Relaxed structures from a DFT study of interstitial As in Bi2Se3 (R-3m)

They can include metastable forms and reference structures, such as a clean host or a free molecule. Learned potentials proposed many of the starting structures, and made any amorphous part.

A periodic cell (AsBi20Se30, charge -3), relaxed in r2SCAN+rVV10 with forces of up to 0.19 eV/Å left:
51
Lattice="-10.3616 3.5894 0 -4.1447 -4.7858 -9.76 -6.217 -5.9823 9.76" pbc="T T T"
Bi -12.299 -2.395 -7.896
Bi -6.023 -5.605 -7.76
Bi -7.777 -2.454 -7.79
Se -10.402 -3.666 -6.387
Se -14.419 -3.475 -6.335
Se -12.093 -0.142 -6.225
Bi -4.41 -2.591 -5.869
Se -6.896 -4.022 -5.613
Se -16.789 -4.645 -3.667
Se -10.329 -1.519 -3.678
Se -12.41 -4.814 -3.567
Se -14.527 -1.201 -3.458
Se -6.223 -1.187 -3.475
Se -8.496 -4.961 -3.353
Bi -10.304 1.139 -2.179
Bi -14.584 -5.901 -2.115
Bi -18.657 -6.019 -2.019
Bi -8.352 -2.457 -1.99
Bi -12.417 -2.384 -2.026
Bi -6.387 -6.099 -1.861
Bi -10.527 -6.034 -1.842
Bi -4.142 -2.393 -1.848
Se -10.225 3.207 -0.405
Se -12.802 -6.865 -0.234
Se -8.346 -0.028 -0.164
Se -16.573 -7.158 -0.13
Se -14.533 -3.579 -0.109
Se -6.242 -3.625 -0.072
Se -12.4 0.027 -0.133
Se -8.312 -7.274 -0.017
Se -10.353 -3.534 -0.047
Se -4.212 -0.011 -0.016
As -11.267 -8.976 1.358
Bi -16.539 -4.825 1.809
Bi -8.316 -4.826 1.84
Bi -14.527 -1.11 1.818
Bi -10.367 -1.101 1.84
Bi -12.451 -4.693 1.868
Bi -6.246 -1.202 1.884
Se -14.387 -5.955 3.422
Se -6.217 -5.999 3.368
Se -8.38 -2.403 3.376
Se -4.305 -2.442 3.386
Se -12.44 -2.265 3.4
Se -10.377 -5.699 3.469
Se -14.421 -3.582 6.109
Se -8.363 -7.089 6.282
Se -10.3 -3.623 6.297
Se -6.335 -3.606 6.29
Bi -12.397 -4.728 7.809
Bi -8.247 -4.77 7.96

A periodic cell (AsBi20Se30, charge -1), relaxed in r2SCAN+rVV10 with forces of up to 0.11 eV/Å left:
51
Lattice="-10.3616 3.5894 0 -4.1447 -4.7858 -9.76 -6.217 -5.9823 9.76" pbc="T T T"
Bi -12.475 -2.47 -7.87
Bi -8.36 -2.375 -7.812
Se -14.508 -3.615 -6.286
Se -10.409 -3.596 -6.267
Se -6.271 -3.582 -6.282
Se -12.539 -0.134 -6.337
Se -8.382 -4.855 -3.503
Se -16.622 -4.811 -3.517
Se -12.498 -4.809 -3.515
Se -6.239 -1.269 -3.5
Se -14.63 -1.188 -3.49
Se -10.41 -1.214 -3.511
Bi -14.577 -6.002 -1.97
Bi -6.284 -6.007 -1.954
Bi -12.484 -2.406 -1.96
Bi -8.337 -2.439 -1.977
Bi -18.694 -6.027 -1.93
Bi -10.46 -5.985 -1.923
Bi -4.237 -2.441 -1.872
Bi -10.359 1.119 -1.861
Se -16.613 -7.271 -0.083
Se -10.518 -3.54 -0.097
Se -12.508 -7.185 0.014
Se -8.383 -7.233 -0.05
Se -14.616 -3.591 -0.028
Se -6.307 -3.644 0.042
Se -8.238 -0.099 -0.047
Se -12.359 0.005 -0.034
Se -4.158 -0.045 0.082
Bi -14.393 -1.119 1.796
Bi -10.445 -8.382 1.898
Bi -16.742 -4.81 1.921
Bi -12.56 -4.769 1.889
Bi -8.418 -4.789 1.899
Bi -10.291 -1.231 1.91
Bi -6.208 -1.227 1.939
Bi -2.045 -1.156 1.9
Se -10.535 -5.972 3.432
Se -12.321 -2.349 3.394
Se -4.055 -2.346 3.412
Se -14.591 -5.947 3.482
Se -8.276 -2.441 3.504
As -7.21 -6.449 3.707
Se -15.422 -2.008 4.087
Se -10.388 -3.629 6.264
Se -6.32 -3.602 6.328
Se -8.359 -7.269 6.408
Se -14.46 -3.733 6.375
Bi -12.43 -4.854 7.89
Bi -8.364 -4.792 7.867
Se -16.564 -2.384 9.722

A periodic cell (AsBi20Se30, charge +1), relaxed in r2SCAN+rVV10 with forces of up to 0.16 eV/Å left:
51
Lattice="-10.3616 3.5894 0 -4.1447 -4.7858 -9.76 -6.217 -5.9823 9.76" pbc="T T T"
Bi -12.454 -2.429 -7.786
Bi -8.301 -2.444 -7.732
Se -14.451 -3.53 -6.258
Se -10.402 -3.61 -6.213
Se -6.268 -3.552 -6.182
Se -12.453 -0.027 -6.21
Se -16.09 -4.528 -3.633
Se -12.348 -4.754 -3.436
Se -8.302 -4.825 -3.443
Se -10.416 -1.217 -3.4
Se -6.251 -1.248 -3.415
Se -14.5 -1.143 -3.419
Bi -14.436 -5.989 -1.924
Bi -10.378 -5.974 -1.872
Bi -6.188 -5.958 -1.906
Bi -12.465 -2.4 -1.863
Bi -8.342 -2.42 -1.873
Bi -4.192 -2.394 -1.838
Bi -10.46 1.144 -1.798
As -18.662 -6.102 -1.042
Se -8.251 -7.409 -0.101
Se -16.574 -7.076 -0.11
Se -12.447 -7.188 0.078
Se -14.532 -3.642 0.053
Se -10.406 -3.588 0.096
Se -6.293 -3.618 0.073
Se -8.357 -0.056 0.098
Se -12.51 -0.011 0.111
Se -4.221 -0.029 0.13
Se -0.248 -0.108 0.199
Bi -14.583 -1.23 1.915
Bi -10.408 -8.411 2.034
Bi -16.578 -4.822 2.039
Bi -12.486 -4.842 1.973
Bi -8.377 -4.775 2.041
Bi -10.418 -1.192 1.966
Bi -6.288 -1.24 2.011
Bi -2.123 -1.211 1.995
Se -14.54 -6.029 3.548
Se -6.284 -6.017 3.541
Se -12.516 -2.411 3.527
Se -8.402 -2.447 3.539
Se -10.41 -6.019 3.568
Se -4.278 -2.506 3.578
Bi -14.389 -1.103 5.896
Se -14.596 -3.917 6.336
Se -10.448 -3.658 6.339
Se -6.578 -3.46 6.304
Se -8.337 -7.211 6.367
Bi -12.47 -4.852 7.881
Bi -8.385 -4.831 7.944

A periodic cell (AsBi20Se30, charge +1, atomic moments summing to 1.3 μB), relaxed in r2SCAN+rVV10 with forces of up to 0.12 eV/Å left:
51
Lattice="-10.3616 3.5894 0 -4.1447 -4.7858 -9.76 -6.217 -5.9823 9.76" pbc="T T T"
Bi -12.46 -2.478 -7.883
Bi -8.338 -2.315 -7.803
Se -6.157 -3.527 -6.373
Se -12.558 0.023 -6.381
Se -14.492 -3.612 -6.267
Se -10.374 -3.552 -6.27
As -4.151 -2.367 -4.869
Se -16.611 -4.771 -3.518
Se -12.453 -4.793 -3.527
Se -8.257 -4.812 -3.532
Se -10.368 -1.256 -3.528
Se -6.07 -1.225 -3.393
Se -14.52 -1.116 -3.38
Bi -18.672 -5.997 -1.984
Bi -10.365 -5.983 -1.992
Bi -14.538 -5.934 -1.971
Bi -8.32 -2.478 -1.965
Bi -10.299 1.112 -1.966
Bi -6.218 -6.016 -1.912
Bi -12.416 -2.445 -1.948
Bi -4.125 -2.393 -1.582
Se -12.48 -7.15 -0.077
Se -8.261 -7.173 -0.057
Se -10.339 -3.592 -0.056
Se -10.38 3.529 -0.062
Se -16.609 -7.19 -0.016
Se -14.517 -3.586 0.041
Se -6.24 -3.597 0.05
Se -8.252 0.004 0.001
Se -12.378 -0.031 0.071
Se -4.12 0.058 0.057
Bi -10.37 -8.386 1.588
Bi -8.277 -4.75 1.899
Bi -12.45 -4.736 1.937
Bi -2.048 -1.251 1.936
Bi -16.547 -4.712 1.957
Bi -14.499 -1.201 1.985
Bi -10.319 -1.244 1.966
Bi -6.191 -1.185 1.978
Se -10.341 -6.059 3.372
Se -6.247 -5.965 3.521
Se -14.489 -5.926 3.518
Se -12.408 -2.388 3.516
Se -8.251 -2.409 3.512
Se -4.123 -2.377 3.513
Se -6.232 -3.609 6.239
Se -14.485 -3.629 6.261
Se -10.367 -3.565 6.259
Se -8.346 -7.24 6.369
Bi -8.307 -4.729 7.822
Bi -12.398 -4.693 7.875

A periodic cell (AsBi20Se30, charge +3), relaxed in r2SCAN+rVV10:
51
Lattice="-10.3616 3.5894 0 -4.1447 -4.7858 -9.76 -6.217 -5.9823 9.76" pbc="T T T"
Bi -12.477 -2.491 -7.889
Bi -8.382 -2.286 -7.818
Se -6.084 -3.5 -6.398
Se -12.595 0.034 -6.412
Se -14.488 -3.636 -6.26
Se -10.381 -3.552 -6.259
As -4.154 -2.396 -4.885
Se -16.617 -4.769 -3.543
Se -12.458 -4.76 -3.531
Se -8.269 -4.831 -3.532
Se -10.329 -1.274 -3.53
Se -6.046 -1.234 -3.359
Se -14.5 -1.045 -3.401
Bi -18.684 -5.997 -2.017
Bi -10.394 -5.992 -2.009
Bi -6.257 -6 -1.955
Bi -14.551 -5.925 -1.996
Bi -12.34 -2.414 -1.964
Bi -10.264 1.093 -1.951
Bi -8.298 -2.514 -1.921
Bi -4.114 -2.375 -1.519
Se -12.505 -7.154 -0.092
Se -8.232 -7.125 -0.098
Se -10.326 -3.587 -0.096
Se -10.379 3.52 -0.086
Se -16.584 -7.196 0.025
Se -8.273 0.013 -0.034
Se -14.535 -3.591 0.085
Se -6.267 -3.643 0.09
Se -12.355 -0.024 0.089
Se -4.118 0.069 0.08
Bi -10.382 -8.394 1.511
Bi -8.24 -4.766 1.947
Bi -16.565 -4.668 1.916
Bi -2.015 -1.268 1.934
Bi -12.521 -4.768 1.957
Bi -10.305 -1.255 1.99
Bi -14.468 -1.19 2.001
Bi -6.178 -1.183 2.008
Se -10.362 -6.134 3.392
Se -14.533 -5.905 3.524
Se -6.233 -5.94 3.526
Se -12.402 -2.419 3.523
Se -8.242 -2.411 3.539
Se -4.11 -2.352 3.522
Se -6.241 -3.632 6.229
Se -14.478 -3.628 6.252
Se -10.371 -3.544 6.253
Se -8.412 -7.266 6.393
Bi -8.336 -4.721 7.818
Bi -12.382 -4.688 7.882

A periodic cell (AsBi20Se30, atomic moments summing to 0.7 μB), relaxed in r2SCAN+rVV10 with forces of up to 0.13 eV/Å left:
51
Lattice="-10.3616 3.5894 0 -4.1447 -4.7858 -9.76 -6.217 -5.9823 9.76" pbc="T T T"
Bi -12.466 -2.474 -7.866
Bi -8.354 -2.395 -7.812
Se -14.517 -3.612 -6.282
Se -10.405 -3.607 -6.265
Se -6.268 -3.589 -6.279
Se -12.528 -0.128 -6.315
Se -8.372 -4.854 -3.512
Se -16.631 -4.817 -3.507
Se -12.498 -4.817 -3.516
Se -6.236 -1.267 -3.522
Se -14.601 -1.211 -3.5
Se -10.417 -1.234 -3.508
Bi -14.577 -6.013 -1.964
Bi -12.499 -2.423 -1.971
Bi -8.324 -2.439 -1.992
Bi -18.691 -6.004 -1.906
Bi -10.447 -5.974 -1.915
Bi -6.292 -6.013 -1.948
Bi -4.229 -2.443 -1.906
Bi -10.338 1.114 -1.88
Se -16.627 -7.257 -0.074
Se -10.47 -3.56 -0.057
Se -12.499 -7.197 0.015
Se -8.366 -7.224 -0.029
Se -14.616 -3.601 -0.025
Se -6.292 -3.645 0.03
Se -8.247 -0.088 -0.047
Se -12.373 0.005 -0.041
Se -4.161 -0.047 0.056
Bi -14.373 -1.139 1.746
Bi -10.437 -8.393 1.896
Bi -16.723 -4.853 1.935
Bi -12.559 -4.776 1.894
Bi -8.461 -4.751 1.893
Bi -10.309 -1.214 1.913
Bi -6.209 -1.232 1.935
Bi -2.049 -1.164 1.904
Se -10.525 -5.962 3.438
Se -12.341 -2.36 3.402
Se -4.075 -2.377 3.406
Se -14.578 -5.962 3.495
Se -8.292 -2.428 3.503
As -7.216 -6.458 3.739
Se -15.515 -1.89 4.12
Se -14.473 -3.697 6.347
Se -10.387 -3.627 6.264
Se -6.322 -3.576 6.341
Se -8.327 -7.259 6.377
Bi -12.42 -4.857 7.859
Bi -8.355 -4.788 7.877
Se -6.22 -5.981 9.739

A periodic cell (AsBi20Se30, charge +2, atomic moments summing to 0.6 μB), relaxed in r2SCAN+rVV10 with forces of up to 0.10 eV/Å left:
51
Lattice="-10.3616 3.5894 0 -4.1447 -4.7858 -9.76 -6.217 -5.9823 9.76" pbc="T T T"
Bi -12.466 -2.49 -7.883
Bi -8.373 -2.315 -7.807
Se -6.133 -3.513 -6.405
Se -12.58 0.033 -6.403
Se -14.5 -3.616 -6.266
Se -10.385 -3.559 -6.257
As -4.149 -2.395 -4.885
Se -16.617 -4.77 -3.531
Se -12.468 -4.77 -3.527
Se -8.269 -4.817 -3.52
Se -10.332 -1.258 -3.531
Se -6.061 -1.233 -3.365
Se -14.523 -1.054 -3.402
Bi -18.681 -5.995 -1.996
Bi -10.395 -5.985 -1.993
Bi -14.549 -5.936 -1.984
Bi -12.357 -2.413 -1.96
Bi -10.272 1.119 -1.961
Bi -6.262 -5.998 -1.945
Bi -8.309 -2.477 -1.934
Bi -4.107 -2.365 -1.555
Se -12.5 -7.146 -0.079
Se -8.247 -7.134 -0.091
Se -10.342 -3.584 -0.09
Se -10.373 3.516 -0.078
Se -16.608 -7.189 -0.004
Se -8.251 0.007 -0.004
Se -14.518 -3.597 0.081
Se -6.25 -3.635 0.083
Se -12.361 -0.035 0.074
Se -4.126 0.072 0.071
Bi -10.386 -8.402 1.546
Bi -8.237 -4.769 1.936
Bi -16.553 -4.704 1.928
Bi -2.046 -1.261 1.926
Bi -12.503 -4.768 1.953
Bi -14.465 -1.198 1.987
Bi -10.31 -1.243 1.977
Bi -6.179 -1.184 1.988
Se -10.339 -6.123 3.395
Se -6.232 -5.953 3.512
Se -14.529 -5.922 3.524
Se -12.391 -2.411 3.52
Se -8.243 -2.411 3.524
Se -4.11 -2.366 3.517
Se -14.476 -3.62 6.25
Se -6.243 -3.62 6.234
Se -10.361 -3.563 6.258
Se -8.362 -7.254 6.398
Bi -8.309 -4.726 7.826
Bi -12.394 -4.688 7.876

A periodic cell (AsBi20Se30, charge +3), relaxed in r2SCAN+rVV10 with forces of up to 0.10 eV/Å left:
51
Lattice="-10.3616 3.5894 0 -4.1447 -4.7858 -9.76 -6.217 -5.9823 9.76" pbc="T T T"
Bi -12.401 -2.393 -7.817
Bi -8.234 -2.449 -7.824
Se -14.522 -3.569 -6.301
Se -10.341 -3.615 -6.3
Se -6.168 -3.609 -6.286
Se -12.407 0.033 -6.289
Se -12.4 -4.834 -3.557
Se -8.292 -4.727 -3.573
Se -14.542 -1.244 -3.581
Se -10.401 -1.187 -3.606
Se -6.248 -1.176 -3.592
Se -16.718 -4.863 -3.417
Bi -12.461 -2.408 -2.062
Bi -4.188 -2.411 -2.06
Bi -8.333 -2.331 -2.051
Bi -14.369 -6.125 -1.986
Bi -6.272 -5.891 -1.984
Bi -10.406 1.171 -2.026
Bi -10.291 -5.861 -1.935
Bi -18.616 -6.001 -1.561
Se -4.088 0.001 -0.158
Se -12.42 -7.177 -0.116
Se -14.529 -3.662 -0.139
Se -10.372 -3.606 -0.051
Se -6.283 -3.568 -0.145
Se -12.398 0.038 -0.142
Se -16.499 -7.214 0.024
Se -8.271 -7.119 0.025
Se -0.056 -0.057 0.032
Se -8.302 0.003 0.018
Bi -14.533 -1.259 1.487
Bi -12.456 -4.866 1.817
Bi -16.534 -4.838 1.883
Bi -8.351 -4.723 1.899
Bi -6.364 -1.167 1.884
Bi -2.001 -1.178 1.871
Bi -10.39 -1.119 1.855
Bi -10.312 -8.365 1.961
Se -6.116 -5.911 3.308
Se -4.153 -2.526 3.333
Se -12.56 -2.369 3.284
Se -14.483 -6.019 3.433
Se -10.377 -5.953 3.452
Se -8.323 -2.325 3.464
As -14.501 -0.964 4.877
Se -8.284 -7.239 6.164
Se -10.337 -3.675 6.174
Se -6.02 -3.615 6.344
Se -14.512 -3.454 6.311
Bi -12.398 -4.796 7.728
Bi -8.354 -4.942 7.791

A periodic cell (AsBi20Se30, charge +2, atomic moments summing to 0.6 μB), relaxed in r2SCAN+rVV10 with forces of up to 0.11 eV/Å left:
51
Lattice="-10.3616 3.5894 0 -4.1447 -4.7858 -9.76 -6.217 -5.9823 9.76" pbc="T T T"
Se -14.469 -1.179 -9.71
Bi -8.246 -2.476 -7.811
Bi -12.404 -2.374 -7.729
Se -14.476 -3.597 -6.192
Se -6.198 -3.632 -6.227
Se -10.311 -3.541 -6.207
Se -12.453 0.052 -6.219
Se -16.582 -4.765 -3.462
Se -12.439 -4.799 -3.49
Se -8.332 -4.762 -3.484
Se -14.525 -1.18 -3.496
Se -10.338 -1.197 -3.469
Se -6.228 -1.117 -3.324
Bi -10.396 -5.986 -1.958
Bi -6.262 -5.931 -1.958
Bi -12.453 -2.382 -1.966
Bi -14.529 -5.932 -1.907
Bi -8.356 -2.426 -1.857
Bi -4.019 -2.445 -1.893
Bi -10.35 1.162 -1.896
Bi -18.631 -5.904 -1.845
Se -12.433 -7.234 -0.036
Se -14.578 -3.532 -0.027
Se -10.326 -3.533 -0.039
Se -12.449 -0.007 -0.011
Se -8.297 -7.162 0.06
Se -16.548 -7.106 0.109
Se -6.276 -3.581 0.119
Se -8.323 -0.007 0.107
Se -4.097 -0.008 0.103
Bi -12.478 -4.752 1.563
Bi -10.406 -8.495 1.908
Bi -8.22 -4.651 1.964
Bi -16.704 -4.644 1.968
Bi -2.039 -1.251 2.012
Bi -14.52 -1.17 2.001
Bi -10.333 -1.176 1.998
Bi -6.185 -1.174 2.021
Se -10.549 -5.959 3.41
Se -14.399 -5.897 3.395
Se -12.431 -2.516 3.435
Se -6.238 -5.889 3.567
Se -4.117 -2.391 3.563
Se -8.303 -2.335 3.569
As -12.415 -5.122 4.857
Se -8.277 -7.221 6.276
Se -6.198 -3.601 6.293
Se -14.432 -3.593 6.436
Se -10.417 -3.624 6.417
Bi -8.249 -4.819 7.821
Bi -12.433 -4.715 8.197

A periodic cell (AsBi20Se30, charge +1), relaxed in r2SCAN+rVV10 with forces of up to 0.18 eV/Å left:
51
Lattice="-10.3616 3.5894 0 -4.1447 -4.7858 -9.76 -6.217 -5.9823 9.76" pbc="T T T"
Bi -8.134 -2.378 -8.024
Bi -12.549 -2.331 -7.871
Se -6.09 -3.564 -6.382
Se -14.586 -3.574 -6.299
Se -12.418 0.033 -6.27
Se -11.032 -3.887 -5.986
As -8.992 -2.779 -5.391
Se -16.57 -4.819 -3.516
Se -8.304 -4.72 -3.536
Se -14.495 -1.231 -3.529
Se -10.373 -1.187 -3.468
Se -6.237 -1.201 -3.473
Se -12.518 -4.898 -3.383
Bi -18.659 -5.994 -1.956
Bi -6.189 -6.025 -2.011
Bi -4.14 -2.415 -1.965
Bi -14.565 -6.024 -1.881
Bi -10.376 -6.045 -1.923
Bi -12.481 -2.426 -1.912
Bi -8.274 -2.363 -1.856
Bi -10.387 1.254 -1.931
Se -12.309 -7.136 -0.08
Se -16.646 -7.219 0.046
Se -8.219 -7.189 -0.035
Se -14.528 -3.551 -0.045
Se -10.371 -3.588 0.002
Se -6.214 -3.57 -0.016
Se -12.446 -0.014 -0.016
Se -8.321 0.008 0.012
Se -4.194 -0.039 -0.03
Bi -10.272 -8.33 1.872
Bi -16.576 -4.791 1.919
Bi -12.397 -4.754 1.871
Bi -8.281 -4.813 1.907
Bi -6.261 -1.275 1.897
Bi -14.509 -1.204 1.946
Bi -10.38 -1.2 1.92
Bi -2.112 -1.228 1.892
Se -14.464 -6.008 3.411
Se -10.371 -5.952 3.456
Se -6.221 -5.982 3.484
Se -12.446 -2.407 3.473
Se -8.311 -2.446 3.457
Se -4.164 -2.375 3.486
Se -8.3 -7.178 6.232
Se -6.24 -3.62 6.241
Se -14.527 -3.603 6.26
Se -10.406 -3.601 6.262
Bi -12.464 -4.791 7.836
Bi -8.324 -4.792 7.758
Se -6.245 -5.982 9.737

A periodic cell (AsBi20Se30, charge +1), relaxed in r2SCAN+rVV10 with forces of up to 0.11 eV/Å left:
51
Lattice="-10.3616 3.5894 0 -4.1447 -4.7858 -9.76 -6.217 -5.9823 9.76" pbc="T T T"
Bi -12.501 -2.409 -7.93
Bi -8.334 -2.443 -7.85
Se -10.427 -3.623 -6.404
Se -12.557 0.026 -6.383
Se -6.262 -3.57 -6.245
Se -14.5 -3.524 -6.244
As -10.354 0.063 -4.527
Se -10.323 -2.104 -3.592
Se -16.588 -4.748 -3.473
Se -12.504 -4.782 -3.407
Se -8.244 -4.841 -3.407
Se -14.466 -1.17 -3.44
Se -6.24 -1.216 -3.434
Bi -10.291 1.368 -1.988
Bi -14.556 -5.992 -1.899
Bi -10.408 -5.957 -1.898
Bi -6.19 -5.996 -1.89
Bi -18.657 -5.853 -1.876
Bi -4.101 -2.387 -1.883
Bi -8.135 -2.489 -1.802
Bi -12.538 -2.431 -1.763
Se -10.404 -10.671 0
Se -16.61 -7.161 0.016
Se -12.499 -7.088 0.021
Se -12.419 0.029 0.023
Se -8.319 -0.003 -0.025
Se -4.14 0.074 0.02
Se -8.293 -7.074 0.066
Se -14.495 -3.59 0.09
Se -10.432 -3.601 0.148
Se -6.159 -3.639 0.051
Bi -10.494 -8.338 1.911
Bi -16.663 -4.727 1.856
Bi -6.223 -1.224 1.89
Bi -14.46 -1.17 1.999
Bi -10.327 -1.155 1.983
Bi -2.074 -1.186 1.97
Bi -8.278 -4.763 2.052
Bi -12.341 -4.701 2.053
Se -6.2 -5.988 3.53
Se -8.257 -2.315 3.538
Se -4.15 -2.335 3.513
Se -14.623 -5.984 3.616
Se -10.342 -5.946 3.567
Se -12.376 -2.32 3.565
Se -8.322 -7.071 6.326
Se -10.392 -3.559 6.289
Se -6.232 -3.533 6.288
Se -14.444 -3.403 6.33
Bi -12.429 -4.76 7.861
Bi -8.303 -4.682 7.872

A periodic cell (AsBi20Se30, atomic moments summing to 0.6 μB), relaxed in r2SCAN+rVV10 with forces of up to 0.10 eV/Å left:
51
Lattice="-10.3616 3.5894 0 -4.1447 -4.7858 -9.76 -6.217 -5.9823 9.76" pbc="T T T"
Bi -8.169 -2.27 -7.963
Bi -12.596 -2.299 -7.888
Se -6.116 -3.487 -6.352
Se -14.637 -3.516 -6.3
Se -12.404 0.038 -6.265
Se -11.167 -3.939 -6.088
As -9.161 -2.878 -5.497
Se -16.567 -4.79 -3.477
Se -14.502 -1.167 -3.489
Se -6.217 -1.141 -3.502
Se -8.218 -4.774 -3.441
Se -10.412 -1.145 -3.433
Se -12.524 -4.817 -3.339
Bi -18.675 -5.957 -1.95
Bi -4.171 -2.338 -1.973
Bi -10.355 -5.979 -1.891
Bi -6.208 -6.001 -1.935
Bi -12.495 -2.337 -1.887
Bi -8.289 -2.35 -1.892
Bi -10.416 1.269 -1.921
Bi -14.554 -5.96 -1.834
Se -12.287 -7.083 -0.051
Se -10.428 -10.686 -0.03
Se -8.228 -7.169 -0.032
Se -6.209 -3.553 -0.032
Se -10.308 -3.503 -0.034
Se -8.324 0.036 -0.011
Se -4.218 0.042 -0.017
Se -12.462 0.053 0.021
Se -16.667 -7.176 0.057
Se -14.498 -3.538 0.054
Bi -10.288 -8.315 1.924
Bi -8.299 -4.782 1.911
Bi -16.551 -4.744 1.933
Bi -12.376 -4.685 1.88
Bi -6.285 -1.255 1.854
Bi -10.386 -1.141 1.915
Bi -2.146 -1.135 1.903
Bi -14.513 -1.159 1.964
Se -14.39 -5.873 3.401
Se -8.325 -2.428 3.442
Se -10.349 -5.918 3.48
Se -6.229 -5.933 3.491
Se -12.428 -2.333 3.485
Se -4.187 -2.312 3.48
Se -8.301 -7.119 6.26
Se -14.549 -3.568 6.274
Se -6.243 -3.558 6.262
Se -10.412 -3.519 6.297
Bi -12.472 -4.754 7.825
Bi -8.323 -4.718 7.788

A periodic cell (AsBi20Se30, atomic moments summing to 0.6 μB), relaxed in r2SCAN+rVV10 with forces of up to 0.19 eV/Å left:
51
Lattice="-10.3616 3.5894 0 -4.1447 -4.7858 -9.76 -6.217 -5.9823 9.76" pbc="T T T"
Se -14.502 -1.207 -9.683
Bi -12.358 -2.377 -7.782
Bi -8.268 -2.366 -7.756
Se -14.492 -3.564 -6.272
Se -6.176 -3.583 -6.254
Se -12.376 0.052 -6.255
Se -10.316 -3.524 -6.219
As -16.577 -3.527 -4.337
Se -12.437 -4.787 -3.487
Se -8.301 -4.621 -3.464
Se -10.381 -1.155 -3.51
Se -6.206 -1.142 -3.507
Se -14.479 -1.034 -3.435
Bi -10.326 -5.958 -1.951
Bi -6.204 -5.803 -1.921
Bi -12.439 -2.383 -1.942
Bi -8.301 -2.28 -1.935
Bi -4.133 -2.272 -1.907
Bi -10.395 1.172 -1.92
Bi -18.732 -6.068 -1.798
Bi -14.385 -6.089 -1.831
Se -14.517 -3.586 -0.073
Se -16.534 -7.159 0.041
Se -12.346 -7.214 -0.004
Se -8.273 -7.161 -0.014
Se -10.345 -3.549 -0.044
Se -6.244 -3.415 0.018
Se -12.455 0.025 -0.006
Se -8.28 0.122 -0.021
Se -4.122 0.098 0.045
Bi -12.423 -4.787 1.836
Bi -14.558 -1.181 1.817
Bi -16.558 -4.761 1.93
Bi -8.287 -4.764 1.922
Bi -10.339 -1.175 1.858
Bi -6.28 -1.16 1.914
Bi -2.09 -1.164 1.88
Bi -10.313 -8.357 1.962
Se -12.444 -2.391 3.295
Se -4.213 -2.376 3.404
Se -14.461 -5.887 3.481
Se -10.36 -5.915 3.467
Se -6.207 -5.925 3.465
Se -8.315 -2.367 3.481
Se -12.422 -0.965 6.153
Se -8.275 -7.154 6.256
Se -10.272 -3.652 6.305
Se -14.565 -3.62 6.322
Se -6.156 -3.601 6.284
Bi -12.424 -4.762 7.836
Bi -8.232 -4.802 7.842

A periodic cell (AsBi20Se30, charge -1), relaxed in r2SCAN+rVV10:
51
Lattice="-10.3616 3.5894 0 -4.1447 -4.7858 -9.76 -6.217 -5.9823 9.76" pbc="T T T"
Se -4.204 -4.815 -9.66
Bi -12.39 -2.355 -7.882
Bi -8.334 -2.44 -7.757
Se -14.495 -3.472 -6.397
Se -10.407 -3.592 -6.234
Se -6.264 -3.645 -6.223
Se -12.381 -0.03 -6.213
Se -15.293 -5.236 -4.096
As -17.443 -4.361 -3.772
Se -14.543 -1.268 -3.474
Se -10.405 -1.203 -3.451
Se -6.277 -1.231 -3.464
Se -8.352 -4.732 -3.412
Se -12.253 -4.888 -3.33
Bi -18.702 -6.012 -1.958
Bi -6.303 -6.009 -1.943
Bi -4.209 -2.453 -1.92
Bi -12.464 -2.435 -1.886
Bi -8.34 -2.37 -1.876
Bi -10.383 1.18 -1.923
Bi -14.352 -6.13 -1.764
Bi -10.3 -6.036 -1.798
Se -16.544 -7.171 -0.009
Se -14.529 -3.641 -0.013
Se -12.477 -0.02 -0.017
Se -8.364 0.047 0
Se -4.242 -0.018 0.01
Se -12.331 -7.311 0.107
Se -10.383 -3.592 0.057
Se -6.311 -3.546 0.053
Se -8.255 -7.224 0.153
Bi -2.084 -1.163 1.845
Bi -12.49 -4.836 1.937
Bi -14.573 -1.231 1.87
Bi -10.382 -1.197 1.937
Bi -6.301 -1.227 1.903
Bi -10.37 -8.415 2.038
Bi -16.59 -4.803 1.986
Bi -8.326 -4.817 1.985
Se -12.517 -2.423 3.417
Se -4.255 -2.402 3.379
Se -14.494 -6.02 3.539
Se -10.403 -5.976 3.538
Se -6.216 -5.98 3.523
Se -8.365 -2.378 3.524
Se -8.352 -7.241 6.297
Se -14.53 -3.601 6.253
Se -10.319 -3.716 6.389
Se -6.327 -3.627 6.362
Bi -8.317 -4.902 7.912
Bi -12.465 -4.809 7.856

A periodic cell (AsBi20Se30, charge -1), relaxed in r2SCAN+rVV10 with forces of up to 0.14 eV/Å left:
51
Lattice="-10.3616 3.5894 0 -4.1447 -4.7858 -9.76 -6.217 -5.9823 9.76" pbc="T T T"
Bi -12.447 -2.463 -7.897
Bi -8.358 -2.369 -7.824
Se -14.505 -3.639 -6.322
Se -10.4 -3.607 -6.284
Se -6.258 -3.592 -6.3
Se -12.541 -0.162 -6.33
Se -12.498 -4.831 -3.551
Se -16.622 -4.82 -3.528
Se -8.375 -4.849 -3.548
Se -14.656 -1.189 -3.529
Se -10.384 -1.198 -3.549
Se -6.233 -1.208 -3.495
Bi -14.563 -5.989 -1.972
Bi -10.434 -5.993 -1.981
Bi -6.284 -6.004 -1.976
Bi -12.507 -2.417 -2.005
Bi -8.347 -2.421 -2.021
Bi -18.676 -6.012 -1.925
Bi -4.257 -2.447 -1.888
Bi -10.355 1.118 -1.889
Se -10.541 -3.567 -0.167
Se -8.375 -7.213 -0.051
Se -14.584 -3.56 -0.097
Se -8.237 -0.102 -0.077
Se -12.353 0.01 -0.097
Se -16.603 -7.183 -0.019
Se -12.486 -7.209 -0.025
Se -6.311 -3.647 0.028
Se -4.136 -0.062 0.045
Bi -14.388 -1.099 1.746
Bi -8.452 -4.737 1.849
Bi -10.298 -1.21 1.841
Bi -10.441 -8.387 1.88
Bi -12.585 -4.776 1.858
Bi -6.201 -1.225 1.919
Bi -2.06 -1.174 1.903
Bi -16.804 -4.657 2.067
Se -12.307 -2.355 3.349
Se -10.549 -5.967 3.401
Se -4.098 -2.378 3.432
Se -14.576 -6.005 3.47
Se -8.301 -2.398 3.459
As -7.364 -6.288 3.8
Se -15.356 -2.382 3.867
Se -6.275 -3.656 6.265
Se -10.377 -3.621 6.26
Se -8.379 -7.302 6.389
Se -14.424 -3.695 6.398
Bi -8.333 -4.813 7.829
Bi -12.393 -4.811 7.91
Se -16.582 -2.402 9.725
